Calculated properties

[HSE06 with spin–orbit coupling] Nb2PdS6 (C2/m), holes: Seebeck coefficient at 600 K and a carrier concentration of 1e+19 cm⁻³ = 5 uV/K
[r²SCAN+rVV10] hexagonal InGaO3(0001)/orthorhombic Si2N2O(100): interface separation energy = 2.64 J m-2, interfacial dipole = 0.55 eV
[r²SCAN+U] cryolite-type sodium hexafluoronickelate(III): E_hull = 0.0 meV/atom
[r²SCAN] TiTaMn (Imma, orthorhombic): Curie point = 550 K, mean-field ordering temperature = 668 K, Curie–Weiss temperature = 668 K, magnon energy bandwidth = 237 meV
[r²SCAN with HSE06 band edges] ilmenite-type MgGeO3 (R-3), Fe on Mg's site, in the growth that favours it most: defect formation energy with E_F halfway between the VBM and CBM = -0.13 eV
[r²SCAN] Co5Ir (Pmmn, orthorhombic), recoil-free γ-ray resonance absorption by iridium-193: quadrupole splitting ΔE_Q of Ir = -0.44 mm/s, V_zz(Ir) = -2.68 ×10²¹ V/m², quadrupole asymmetry parameter for iridium = 0.67
[r²SCAN with HSE06 band edges] anatase titanium dioxide, Al interstitial (remark: further charges may be stable): double donor level (2+/1+) above E_v = 3.62 eV, donor level (1+/0) above E_v = 3.63 eV
[HSE] zinc-blende GaAs (F-43m), Na on Ga's site (remark: further charges may be stable): acceptor level (0/1−) above E_v = 0.43 eV, acceptor level (0/1−) below E_c = 0.93 eV, double acceptor level (1−/2−) above E_v = 0.66 eV, double acceptor level (1−/2−) below E_c = 0.69 eV
[r²SCAN+rVV10] Pb2UCl8 (C2/m): number of electrons in occupied 6s states per Pb atom = 2.0, centroid of the occupied Pb 6s PDOS (E_VBM = 0) = -7.18 eV, number of electrons in occupied 6p states per Pb atom = 1.2, number of electrons in occupied 6d states per U atom = 2.1, number of electrons in occupied 5f states per U atom = 2.8, centroid of the occupied U 5f PDOS (E_VBM = 0) = -0.87 eV
[r²SCAN] Ir4PtIn5 (P4/mmm, tetragonal): V_zz(Pt) = 7.08 ×10²¹ V/m², quadrupole asymmetry parameter for platinum = 0.00
[r²SCAN] Sb–Te glass (17 at.% Sb and 83 at.% Te): zero-frequency dielectric constant = 37.674
[r²SCAN+U] RbV(HPO3)2 (Cmc2_1, orthorhombic): square root of the a-axis mean-square displacement of O at 298 K = 0.103 Å, root-mean-square displacement of oxygen atoms along b at 298 K = 0.103 Å, rms vibrational amplitude of oxygen in the c direction at 298 K = 0.135 Å
[r²SCAN+rVV10] Ba4AuSbI2 (P2/m, monoclinic): E_hull = 47 meV/atom, energy of cohesion = 3.69 eV per atom, density of states at the Fermi level = 0.38 per eV per atom, bare electronic specific heat coefficient γ = 7.12 mJ/(mol K²), volumetric mass density = 5.41 g/cm³, E_form (SOC) = -1.390 eV per atom
[r²SCAN+U] gillespite-type CaCrSi4O10, 300 K: lattice contribution to the thermal conductivity parallel to a = 2.9 W/m-K, LTC along the b-axis = 2.9 W/m-K
[r²SCAN] Y4GeAs2 (I-42d, tetragonal): Curie point = 304 K, mean-field ordering temperature = 402 K, Curie–Weiss temperature = 402 K
[DD-RSH-CAM] t-lanthanum niobate, O-site vacancy: double acceptor level (1−/2−) above E_v = 5.99 eV, double acceptor level (1−/2−) below E_c = 1.06 eV
[HSE06 with spin–orbit coupling] 6H-zinc sulfide, mobile holes (h⁺): Seebeck coefficient at 600 K and a carrier concentration of 1e+18 cm⁻³ = 657 uV/K, Seebeck coefficient at 600 K and a carrier concentration of 1e+19 cm⁻³ = 459 uV/K, Seebeck coefficient at 600 K and a carrier concentration of 1e+20 cm⁻³ = 267 uV/K, Seebeck coefficient at 600 K and a carrier concentration of 1e+21 cm⁻³ = 111 uV/K
[r²SCAN with spin–orbit coupling] LaCo2Cu (R3m, rhombohedral): orbital moment per La atom (M ∥ c) = -0.011 Bohr magnetons, orbital moment of La for a-axis magnetisation = -0.004 Bohr magnetons
[r²SCAN] HfIr2Pt (P4/mmm, tetragonal): absolute value of the nuclear quadrupole coupling constant of iridium = 101 MHz, highest Ir NQR frequency = 51.4 MHz, V_zz(Pt) = -1.95 ×10²¹ V/m², quadrupole asymmetry parameter for platinum = 0.00
[r²SCAN] Mg2IrAl3 (R-3m, rhombohedral): V_zz(Ir) = -6.01 ×10²¹ V/m², quadrupole asymmetry parameter for iridium = 0.00
[AM05] rhombohedral germanium telluride: bulk modulus B = 39 GPa [expt.: bulk modulus 35 GPa (synchrotron powder XRD in a diamond anvil cell)]
[r²SCAN with spin–orbit coupling] Ba2MnNbS6 (Fm-3m): orbital moment per Mn atom (M ∥ c) = 0.006 Bohr magnetons, orbital moment of Mn for a-axis magnetisation = 0.006 Bohr magnetons
[r²SCAN with spin–orbit coupling] NiSe5 (Cmmm, orthorhombic): m_orb(Ni) for M ∥ b = 0.053 Bohr magnetons
[r²SCAN] Rh3PtB2 (Pm, monoclinic): V_zz(Pt) = -11.2 ×10²¹ V/m², quadrupole asymmetry parameter for platinum = 0.77
[r²SCAN with HSE06 band edges] layered perovskite BaLa2In2O7, Y at the Ba position, in the growth regime where the defect forms most readily: defect formation energy with E_F halfway between the VBM and CBM = 1.01 eV
[r²SCAN with spin–orbit coupling] Hf3Zr3CrBi2 (P-62m, hexagonal): orbital moment per Zr atom (M ∥ c) = -0.008 Bohr magnetons, orbital moment of Zr for a-axis magnetisation = -0.012 Bohr magnetons
[r²SCAN] AgCuZnF6 (P-31c), at 300 K: lattice contribution to the thermal conductivity parallel to a = 2.4 W/m-K, LTC along the b-axis = 2.4 W/m-K, lattice thermal conductivity along the c axis = 1.4 W/m-K
[r²SCAN with spin–orbit coupling] V5Mn4Pd (P4/mmm, tetragonal): anisotropy constant K = -0.44 MJ/m³, magnetocrystalline anisotropy energy = -0.042 meV per magnetic atom
[r²SCAN] Y4GaSb (C2/c, monoclinic): V_zz(Ga) = 7.94 ×10²¹ V/m², quadrupole asymmetry parameter for gallium = 0.22, absolute value of the nuclear quadrupole coupling constant of gallium = 32.8 MHz, highest Ga NQR frequency = 16.5 MHz, V_zz(Sb) = 9.21 ×10²¹ V/m², quadrupole asymmetry parameter for antimony = 0.56
[GW (G₀W₀@r²SCAN)] LaBiCu2O2S2 (P4mm, tetragonal): computed minimum direct band gap = 1.43 eV, computed band gap including spin-orbit coupling = 1.19 eV, computed direct band gap with SOC = 1.21 eV
[r²SCAN with HSE06 band edges] barium arsenate (R-3m, rhombohedral), As-site vacancy: unpaired electron count at charge +3 = 4, unpaired electron count at charge 0 = 1
[r²SCAN with HSE06 band edges] silver carbonate (P2_1/m, monoclinic), Cl at the O position, Wyckoff position 2e at (0.97, 0.25, 0.96), chemical potentials fixed by the host's decomposition products (remark: further charges may be stable): formation energy (charge +1, Fermi level at VBM) = 1.34 eV